Calculated properties

Crystal & Symmetry & System & experiment & Method & Remark & Highest zone-center phonon [cm-1] \\
\hline
SrCaAu2Sn2 & P-3m1 & - & - & PBEsol & without LO-TO splitting & 205 \\
fluorite ceria & - & - & highest zone-centre phonon = 464 cm⁻¹ (cubic fluorite, ceramic, 300 K, Raman scattering) & PBEsol & without LO-TO splitting & 435 \\
Cu3AsSe3S & R3m & at p = 1 GPa & - & r2SCAN & without LO-TO splitting & 303 \\
IF3 & Cmc21 & at 2 GPa & - & r2SCAN+D3(BJ) & without LO-TO splitting & 608 \\
ordered Mo1.5W1.5Pt & R32 & lattice fixed to that of Ta3Mo3Pt2 & - & SevenNet-l3i5 (machine-learned potential) & without LO-TO splitting & 203 \\
Cd4SSe2Te & P-4m2 & - & - & PBEsol & without LO-TO splitting & 250 \\
YPd & Cmcm & +2.4% uniaxial strain parallel to [010] & - & PBEsol & without LO-TO splitting & 162 \\
ScGeS & P4/nmm & - & - & PBEsol & without LO-TO splitting & 302 \\
Mg2Zn3STe4 & R3m & - & - & PBEsol & without LO-TO splitting & 356 \\
In3Ga2Al2As7 & I-4m2 & - & - & r2SCAN & without LO-TO splitting & 372 \\
Ba2HfZrO6 & Fm-3m & -1% biaxial strain in the (001) plane & - & MACE-MPA-0+D3(BJ) (machine-learned potential) & without LO-TO splitting & 799 \\
NbPtMo2S8 & P-6m2 & - & - & rVV10 & without LO-TO splitting & 421 \\